DFT results

Compound	Space group	experiment	Theory	Calculated band gap [eV]
intermetallic Sc₂In	P6₃/mmc	-	r2SCAN	0.00
cesium bismuth chloride CsBiCl₄	Cmc2₁	-	r2SCAN+rVV10	2.32
Cs₃La₃HgCd₂Se₉	Cmcm	-	r2SCAN+rVV10	2.23
KInSe2	I-42d	KInSe2 (C2/c): optical gap 2.71 eV (at an unstated temperature, from a Tauc plot of absorption, on a film)	r2SCAN+rVV10	1.79
LiBC (lithium borocarbide)	P6₃/mmc	-	r2SCAN+rVV10	1.07
barium platinum telluride Ba₂PtTe	Fm-3m	-	DD-r2SCANH with spin-orbit coupling	1.58
AlGePo	R-3m	-	HSE06	0.63
lithium zinc oxide Li₁₀Zn₄O₉	P4₂/nmc	-	PBE0	4.88
α-sodium metavanadate	C2/c	band gap 3.1 eV (powder, 295 K, diffuse reflectance)	HSE06	4.84
Ba8NiNb7O28	Cm	-	HSEsol	2.34
LaAsP4	P21/m	-	HSE06	0.64
tetragonal lead tellurite	-	-	HSE06	3.73